DFT results

## TiNbP2 in Imm2
MACE-MPA-0 (machine-learned potential) results
volume: 15.3 Å³ per atom

## RhSn in P213
LDA results
volume: 16.5 Å³ per atom
experiment: volume = 16.92 Å³/atom (diffraction)

## ZnHgIn4S8 in F-43m
PET-OMAD-S (machine-learned potential) results
volume: 22.1 Å³ per atom

## Al₄CuZn in I422
PBE results
volume: 15.7 Å³ per atom

## SnO2 in P6422
MACE-MPA-0 (machine-learned potential) results
volume: 23.0 Å³ per atom
experiment: SnO2 (P42/mnm): volume = 11.91 Å³/atom (diffraction)

## GeO₈SiZr₂ in I-4
r2SCAN results
volume: 10.2 Å³ per atom

## GePb3C3Sn in P3m1
PET-OMAD-S (machine-learned potential) results
volume: 20.6 Å³ per atom

## SSeSn in P3m1
PET-OMAD-S+D3(BJ) (machine-learned potential) results
volume: 22.5 Å³ per atom

## zinc-blende GeSn
PBE results
volume: 30.2 Å³ per atom

## Ge₂LiN₆NaSi₂ in Cm
LDA results
volume: 10.9 Å³ per atom

## Cs₂Pd₂PtSe₄ in Fmmm
rev-vdW-DF2 results
volume: 29.2 Å³ per atom

## GeN₄SiSn in P2₁/m
SevenNet-l3i5 (machine-learned potential) results
volume: 13.4 Å³ per atom

## TiS2 in P-3m1
optB88-vdW results
volume: 19.5 Å³ per atom
experiment: volume = 18.96 Å³/atom (diffraction)

## r-Al₂Ti
PBE results
volume: 16.0 Å³ per atom
experiment: Al2Ti (Cmmm): volume = 16.09 Å³/atom (diffraction)

## CdHfAs2O8 in I-4m2
PBEsol results
volume: 12.2 Å³ per atom

## monoclinic soda ash
r2SCAN results
volume: 11.2 Å³ per atom
experiment: volume = 11.39 Å³/atom (110 K, diffraction)

## MgTa₂O₆ (magnesium ditantalate) in Amm2
MACE-MPA-0+D3(BJ) (machine-learned potential) results
volume: 17.2 Å³ per atom
experiment: MgTa2O6 (P42/mnm): volume = 11.38 Å³/atom (diffraction)

## BaCaCl₂F₂ in Imma
PBE results
volume: 21.5 Å³ per atom

## CeHf₃O₈ in Pm-3m
PBE results
volume: 11.4 Å³ per atom

## cubic zinc(II) sulfide
PBEsol results
volume: 19.2 Å³ per atom
experiment: volume = 19.84 Å³/atom (diffraction)

## rock-salt HfC in Fm-3m
LDA results
volume: 12.0 Å³ per atom

## VSn3O8 in Immm
PBE results
volume: 12.0 Å³ per atom

## Bi₂SSb₆SeTe₁₀ in Pm
revPBE+D3(BJ) results
volume: 29.8 Å³ per atom

## VMoCo4 in C2/m
PBE results
volume: 11.8 Å³ per atom

## rock-salt cadmium(II) oxide
PET-OMAD-S (machine-learned potential) results
volume: 13.0 Å³ per atom
experiment: volume = 12.94 Å³/atom (diffraction)

## HfMoN₂ in P-6m2
PET-OMat-S (machine-learned potential) results
volume: 12.6 Å³ per atom

## Ba₂Ca₃Hg₄Sr in Pm
PBEsol results
volume: 34.2 Å³ per atom

## ceria (cerium(IV) oxide)
RPBE results
volume: 13.9 Å³ per atom
experiment: volume = 13.18 Å³/atom (298 K, diffraction)

## GaInN₂ in P-4m2
PBE results
volume: 13.7 Å³ per atom

## Co₂GePdPtSi₃ in Pm
MACE-MPA-0 (machine-learned potential) results
volume: 13.7 Å³ per atom

## calcite calcium carbonate
PBE+D3 results
volume: 12.5 Å³ per atom
experiment: volume = 12.27 Å³/atom (diffraction)

## CuInTe₂ (copper indium ditelluride) in C2/m
PET-OMAD-S (machine-learned potential) results
volume: 23.9 Å³ per atom
experiment: CuInTe2 (I-42d): volume = 29.33 Å³/atom (diffraction)